When Sn2GeS6 [R-3] (at a pressure of 4 GPa) is calculated with r²SCAN+rVV10, the hole eff. mass (directional harmonic avg.) is 0.612 m_e.
We ran HSE on 2H-WSe2 (under +3.38% shear between [1-100] and [11-20]) and found that its calculated band gap Eg is 1.48 eV. Experimentally, unstrained WSe2 (P63/mmc) has a band gap of 1.2 eV (indirect).
We ran SevenNet-l3i5 (machine-learned potential) on Hf4Ni4BiSb3 [Amm2] (remark: doubtful: it includes the strain energy of another functional's geometry) and found that its energy per atom referenced to the Fmm2 atomic arrangement is -0.933 meV/atom.
We ran GGA-PBEsol on TaMn2In [P4/mmm] (AFM, alternating (100) planes) and found that its N(E) within ~0.4 eV of EF is 0.999 states/eV per atom, its largest local spin magnetic moment μ_spin is 1.225 Bohr magnetons and its energy difference ΔE with respect to the ferromagnetically initialised state is 58.05 meV per Mn atom.
We ran r²SCAN on MnGe2 [P4/mmm] (AFM, alternating (001) planes) and found that its magnetization M is 0.00 Bohr magnetons per atom.
We ran MACE-MPA-0 (machine-learned potential) on TiPdPb [F-43m] and found that its GH is 25.10 GPa, its Young's modulus (Voigt–Reuss–Hill average) is 68.64 GPa, its single-crystal elastic constant C11 is 109.0 GPa, its single-crystal elastic constant C12 is 74.71 GPa, its single-crystal elastic constant C44 is 32.44 GPa and its Hill-averaged Poisson ratio is 0.367.
We ran HSEsol on alpha-PbO2-type SnO2 (-2.4% [001] uniaxial strain) and found that its calculated smallest direct gap is 3.165 eV and its median ħω of optical transitions is 11.02 eV. Experiment gives SnO2 (Pbcn) a band gap of 3.74 eV (film, optical transmission).
When rhombohedral As2Te3 ((0001)-plane biaxial strain: +2.25%) is calculated with HSE12, the calculated band gap Eg is 0.36 eV. In the lab, unstrained As2Te3 (C2/m) shows a band gap of 1.0 eV (298 K).
We ran HSE on Li2Cu2O3 [I4_1/amd] and found that its calculated band gap Eg is 0.00 eV.
We ran PBEsol+DMFT on CoNiCu [P3m1] and found that its largest long-lived d-shell local moment in the paramagnetic state is 1.001 Bohr magnetons, its maximum instantaneous local moment of a d shell is 1.662 Bohr magnetons and its quasiparticle mass renormalization is 2.461.
We ran GGA-PBEsol on Au3Zn [Immm] and found that its V/N is 16.4 Å^3/atom. When Au3Zn (Cmce) is measured, the volume is 16.26 Å³/atom (diffraction).
We ran WC on Hf2InN [R-3m] (+1% [11-20] uniaxial strain) (remark: doubtful) and found that its average Fermi velocity is 4.433 10⁵ m/s.